First-principles data

DFT-r2SCAN gives Cr3FeLi2O8 (space group C2/m) an atomic volume of 9.8 Å^3/atom.
DFT-r2SCAN gives a (001) slab of Ti3Al5O13 (space group P-1) a molecular CH4 adsorption energy (DFT, r2SCAN) of -0.11 eV.
DFT-r2SCAN predicts that the (001) surface of ScW2B4 (space group Immm) has a specific surface energy of 3.26 J m-2.
DFT-r2SCAN predicts that NiAg4Sn4 (space group P-6m2) has a mass per unit volume of 8.49 g cm⁻³, an energy above the convex hull of competing phases of 89 meV atom⁻¹, an energy of cohesion of 3.20 eV atom⁻¹ and a Fermi-level density of states of 0.34 per eV per atom.
r2SCANh predicts that Ir4CdBa3K8O16 (space group C2) has a calculated band gap of 1.70 eV.
DFT-r2SCAN gives FeSi-type OsSi (space group P213) (no spin) an atomic volume of 13.5 Å^3/atom. In the lab, OsSi (P213) shows a volume of 13.22 Å³/atom (diffraction).
DFT-HSE06 predicts that BaGe4O9 (space group P321) has a calculated smallest direct gap of 5.20 eV.
DFT-r2SCAN gives a (001) slab of In17Li3N18 (space group Pm) (remark: may be polar) a specific surface energy of 1.39 J m-2.